formula	space group	system	theory	remark	theoretical electronic band gap [eV]	observed
ordered HgS0.375Se0.125Te0.5	P3m1	on the lattice of Cd8S3SeTe4	LC-ωPBE	-	3.9	-
Ba2CuTeO6	I4/mmm	-	HSEsol	-	2.4	-
GaAl2BN4	I-42m	-1% biaxial strain in the (001) plane	r2SCANh	-	4.4	-
MgV2S2O4	C2/m	-	HLE17	-	1.3	-
Al2GaAs3	R3	-	PBEsol	-	1.0	-
LaPd2PtAuAg	Cm	-	r2SCAN+SOC	-	0.0	-
MgPb2SnS4	P2/m	+2.4% uniaxial strain along [100], other dimensions held	HSE06	-	0.3	-
InGa2N2As	Cm	-	vdW-DF2	-	0.0	-
Mg3La3Sc3CdIn2	Imm2	-	HSE06	-	0.0	-
ordered Sc0.5Ga0.25Al0.25N	P2/m	-	r²SCAN	-	1.5	-
CsH2I	Pmmn	+0.8% biaxial strain in the (001) plane	GW (G₀W₀@LDA)	-	6.5	-
Rb4BeAs2	R-3m	-	LDA	-	0.3	-
ZnO	P42/mmc	-	HSE06	doubtful	0.9	ZnO (phase not stated): band gap 3.37 eV (intrinsic ZnO)
ordered FeCo2Al0.5Ga0.5C	I4/mmm	-	HSE06	-	0.0	-
CuS	P42/mmc	-	PBEsol+DMFT	-	0.0	-
Tl2H2I3Br	Fmm2	-	HSE06	-	2.6	-
BaAu2GeTe4	I222	-	r2SCAN+SOC	doubtful: the gap is so narrow that the bands may be crossed or inverted	0.0	-
cubic antiperovskite Ca3GeO	Pm-3m	at 8 GPa	HSE06	-	0.4	Ca3GeO (Imma): optical gap 0.8 eV (from a Tauc plot for a direct gap, at room temperature, by diffuse reflectance, on a pressed powder)
LaCuBi2	P4/nmm	-	HSE06	-	0.0	-
ordered In0.25Ga0.25Al0.5N	R3m	-1.2% biaxial strain in the (0001) plane	LDA	-	1.1	-
V2Ga	I4/mmm	on the lattice of V2Al	HSEsol	-	0.0	-
LaScPt2Ga2	P-3m1	-	HSE06	-	0.0	-
LaYV2O8	I-4m2	-	HSE06	-	4.6	-
ordered Ge1.5Si1.5C	Pmm2	at 3 GPa	HSE06	-	0.3	-